Simulation summary

Crystal & Symmetry & System & Theory & Remark & Result & experiment \\
\hline
cubic yttrium oxide & Ia3̄ & - & HSE06 & - & theoretical widest gap near the Fermi level 5.742 eV; theoretical gap between filled and empty levels 5.742 eV & band gap = 5.6 eV (approximate) \\
Y₂S₂Se & Immm & - & HSE06+SOC & - & theoretical widest gap near the Fermi level 2.810 eV; theoretical gap between filled and empty levels 2.810 eV & - \\
HgLiCsSe₂ & Cmme & gallium dopant on a mercury site, 1 of 6 replaced & HSE06 & - & theoretical widest gap near the Fermi level 1.785 eV; theoretical gap between filled and empty levels 0.000 eV & - \\
CdSr₂As₂ & Cmc2₁ & - & PBE0 & - & theoretical widest gap near the Fermi level 1.790 eV; theoretical gap between filled and empty levels 1.790 eV & - \\
Cd₃Pb₄S₅Te₂ & P1 & neutral cadmium vacancy (site 3 of 3), supercell of 28 atoms & HSE06 & - & theoretical widest gap near the Fermi level 1.181 eV; theoretical gap between filled and empty levels 0.000 eV & - \\
ScLi₃B₂O₆ & P2₁/c & arsenic dopant on an oxygen site (site 3 of 3), 1 of 24 replaced & HSE06 & - & theoretical widest gap near the Fermi level 2.483 eV; theoretical gap between filled and empty levels 1.673 eV; net spin moment of the cell 1 μB; largest spin moment on one atom 0.390 μB & - \\
InBaLiCl₆ & P312 & neutral hydrogen interstitial, supercell of 27 atoms & r²SCAN & - & theoretical widest gap near the Fermi level 2.609 eV; theoretical gap between filled and empty levels 0.772 eV & - \\
AgNCO & Cmcm & titanium dopant on a silver site, with 8.33% titanium & HSE06+D3(BJ) & doubtful: the moment doesn't fit the electron count, so bands are partly filled on this k-mesh & theoretical widest gap near the Fermi level 1.464 eV; theoretical gap between filled and empty levels 0.000 eV; net spin moment of the cell 1.75 μB; largest spin moment on one atom 1.319 μB & undoped AgNCO (Cmcm): optical gap = 4.0 eV (optical) \\
alpha-quartz SiO2 & P3221 & Na substituting for Si, 11.1% Na & r²SCAN+D3(BJ)-ATM & doubtful: the cells may differ in a second way, such as a distortion that only some of them made, so their differences needn't come from the stated change & theoretical widest gap near the Fermi level 2.369 eV; theoretical gap between filled and empty levels 1.697 eV & undoped SiO2 (α-quartz, P3121): band gap = 8.9 eV \\
Ga5Al3P6As2 & Cm & - & HSE06 & - & theoretical widest gap near the Fermi level 2.178 eV; theoretical gap between filled and empty levels 2.178 eV & - \\
zinc sulfide & P3m1 & tin dopant on a sulfur site (site 8 of 8), 1 of 24 replaced & PBEsol & - & theoretical widest gap near the Fermi level 0.690 eV; theoretical gap between filled and empty levels 0.000 eV & undoped ZnS (zincblende, F-43m): band gap = 3.68 eV (300 K) \\
RuAl2 & Fddd & Li substituting for Al, 1 in 16 & HSE06 & - & theoretical widest gap near the Fermi level 0.286 eV; theoretical gap between filled and empty levels 0.000 eV & undoped RuAl2 (Fddd): band gap = 0.3 eV (polycrystal, 95% dense, Arrhenius fit of resistivity above 500 K) \\
cinnabar-type HgSe & P3221 & Si substituting for Se, 8.33% Si & HSE06+D3(BJ) & doubtful & theoretical widest gap near the Fermi level 0.508 eV & undoped HgSe (F-43m): band gap = 0.0 eV (zero-gap material) \\
LaMgNO & Pmc2₁ & - & rMGGAC & - & theoretical widest gap near the Fermi level 1.529 eV; theoretical gap between filled and empty levels 1.529 eV & - \\
AlGaMgSe₂Te₂ & P1 & - & evGW0@r²SCAN & - & theoretical widest gap near the Fermi level 3.228 eV; theoretical gap between filled and empty levels 3.228 eV & - \\
FeLa₂NaO₆ & R3̄ & titanium dopant on a lanthanum site, 1 of 6 replaced & r²SCAN & doubtful & theoretical widest gap near the Fermi level 1.039 eV & - \\
manganese selenide & Pmm2 & - & HISS & - & theoretical widest gap near the Fermi level 2.848 eV; theoretical gap between filled and empty levels 2.848 eV; largest spin moment on one atom 4.555 μB & MnSe (NaCl type, Fm-3m): band gap = 2.5 eV \\
CrSeI & P21/m & S substituting for Se, 1 in 8 & HSE06 & - & theoretical widest gap near the Fermi level 1.463 eV; theoretical gap between filled and empty levels 1.463 eV; net spin moment of the cell 24 μB; largest spin moment on one atom 3.197 μB & - \\
Cd2Zn3O5 & Imm2 & Al substituting for Zn (site 1 of 2), 1 in 9 & r²SCAN+D4 & - & theoretical widest gap near the Fermi level 0.470 eV; theoretical gap between filled and empty levels 0.000 eV & Cd0.4Zn0.6O (alloy, wurtzite, P63mc): optical gap = 2.95 eV (direct, electrodeposited polycrystalline film, optical transmission) \\
GaAl6NP6 & Cm & As substituting for P (site 5 of 6), 1 in 18 & r²SCAN+rVV10 & - & theoretical widest gap near the Fermi level 1.184 eV; theoretical gap between filled and empty levels 1.184 eV & - \\
TaLa₂KO₆ & R3 & neutral oxygen vacancy (4-fold site), supercell of 30 atoms & TPSSh & - & theoretical widest gap near the Fermi level 3.181 eV; theoretical gap between filled and empty levels 1.179 eV & - \\
AgTaO3 & R-3c & - & DD-PBE0 & - & theoretical widest gap near the Fermi level 3.117 eV; theoretical gap between filled and empty levels 3.117 eV & - \\
GaIn₂P₂As & Cm & - & RS-DDH & - & theoretical widest gap near the Fermi level 1.068 eV; theoretical gap between filled and empty levels 1.068 eV & - \\
stannite-type HgCu₂GeS₄ & - & - & PBE0+SOC & - & theoretical widest gap near the Fermi level 1.865 eV; theoretical gap between filled and empty levels 1.865 eV & HgCu2GeS4 (high-temperature orthorhombic, Pmn21): band gap = 1.6 eV \\
RbSbF₃Br & P1̄ & germanium dopant on an antimony site, 1 of 6 replaced & r²SCAN & - & theoretical widest gap near the Fermi level 2.480 eV; theoretical gap between filled and empty levels 1.136 eV & - \\
wurtzite boron phosphide & - & arsenic dopant on a boron site, 1 of 24 replaced & r²SCAN & - & theoretical widest gap near the Fermi level 0.514 eV; theoretical gap between filled and empty levels 0.000 eV & undoped BP (zinc blende, F-43m): band gap = 2.02 eV (single crystal, 298 K, indirect, photo-emf at Au contact) \\
GaMoO₄ & I4₁md & neutral hydrogen interstitial, supercell of 36 atoms & HSE06 & doubtful & theoretical widest gap near the Fermi level 0.993 eV & - \\
Cd₃Mg₃S₂Te₄ & P1 & neutral magnesium vacancy (site 3 of 3), supercell of 36 atoms & LDA & - & theoretical widest gap near the Fermi level 1.038 eV; theoretical gap between filled and empty levels 0.000 eV & - \\
cubic perovskite strontium metasilicate & - & iridium dopant on a strontium site, 1 of 8 replaced & r²SCAN & - & theoretical widest gap near the Fermi level 1.463 eV; theoretical gap between filled and empty levels 1.463 eV & - \\
RuLaBa₂O₆ & R3̄ & lead dopant on a ruthenium site, 1 of 4 replaced & HSE06 & not the ground state & theoretical widest gap near the Fermi level 2.103 eV; theoretical gap between filled and empty levels 0.000 eV; net spin moment of the cell 8 μB; largest spin moment on one atom 2.108 μB & - \\
ScCuSe2 & P3m1 & Pb substituting for Cu, 1 in 9 & optB86b-vdW & - & theoretical widest gap near the Fermi level 0.748 eV; theoretical gap between filled and empty levels 0.000 eV & - \\
BiPb₂ScO₆ & P2₁/c & antimony dopant on a bismuth site, 1 of 4 replaced & HSE12s & - & theoretical widest gap near the Fermi level 2.658 eV; theoretical gap between filled and empty levels 2.658 eV & - \\